compound  symmetry  case  method  result  observed
ThGeS  I4/mmm  -  r2SCAN+rVV10  volume 22.3 Å3/atom  volume = 22.18 Å³/atom (diffraction)
CaLu<sub>2</sub>O<sub>4</sub>  Fd-3m  -  HSE06  volume 15.1 Å3/atom  CaLu2O4 (Pnma): volume = 13.29 Å³/atom (diffraction)
ScV<sub>2</sub>O<sub>6</sub>  P2<sub>1</sub>  temperature: 300, grain: 20  Boltzmann equation in r2SCAN+U  average phonon linewidth-to-frequency ratio at 300 K from the Boltzmann transport equation with r2SCAN+U 3.09 %; relative contribution of phonon coherences to the lattice thermal conductivity at 300 K (BTE, r2SCAN+U) 20.45 %  -
Hf<sub>4</sub>NbN<sub>5</sub> (100)  I4/m  -  r2SCAN  workfunction 2.53 eV  -
CdZnTe<sub>2</sub>  I-42d  -  HSE06+D3  theoretical energy band gap 2.00 eV  -
Y2BeAlBO7  P21  -  r2SCAN  volume 10.5 Å3/atom  -
Na6WN4  P42/nmc  -  HSE06+D3  net spin moment 0.00 μ_B/atom  -
Sc<sub>2</sub>BiSe  R-3m  -  Ziman's formula (on r2SCAN's electron-phonon coupling, with PBEsol's spin-orbit correction)  (1/ρ)(dρ/dT) of the phonon-limited resistivity at 300 K in r2SCAN with any SOC correction 0.359 % per K  -
HfTi<sub>4</sub>Bi<sub>4</sub>  I4/m  -  r2SCAN  ħω_p (minimum over directions) 1.34 eV; max. eigenvalue of the ω<sub>p</sub> tensor 3.55 eV; plasma frequency for light polarized along a 1.34 eV; plasma frequency ω<sub>p</sub> along b 1.34 eV; plasma frequency ω<sub>p</sub> along c 3.55 eV; r.m.s. velocity on the Fermi surface 3.13 10⁵ m/s  -
YMoF<sub>6</sub>  R-3  -  r2SCAN+U  theoretical minimum direct energy gap 5.11 eV  -
NiNb<sub>2</sub>O<sub>4</sub>(SO<sub>3</sub>)<sub>2</sub>  P-1  -  r2SCAN+U  maximum local magnetic moment 1.72 μB; J<sub>s</sub> 0.00 T; lowest energy among non-FM spin configurations, referenced to FM -3 meV per magnetic atom  -
Ba<sub>4</sub>CaCu<sub>2</sub>O<sub>6</sub>(CO<sub>3</sub>)  Amm2  -  the Bethe-Salpeter equation for an X-ray absorption spectrum (on r2SCAN's bands)  σ<sub>abs</sub> at the first O K-edge XAS peak (BSE) 1.58 Mb  -
TiTa<sub>2</sub>Nb<sub>2</sub>  C2/m  -  PBEsol  density 11.39 g cm⁻³; decomposition energy (negative if stable) 24 meV atom⁻¹; Fermi-level density of states 1.59 per eV per atom  -
Na3AlAs2  Ibam  (121) surface  r2SCAN+rVV10  surface energy σ 0.48 J/m²  -
Ba<sub>3</sub>In<sub>2</sub>O<sub>6</sub>  I4/mmm  -  HSE06, on the structure from r2SCAN  ε<sub>∞</sub> (HSE06) 3.94  -
zinc-blende MnN  F-43m  -  PBEsol  density 6.17 g cm⁻³; decomposition energy (negative if stable) -91 meV atom⁻¹; Fermi-level density of states 0.31 per eV per atom  -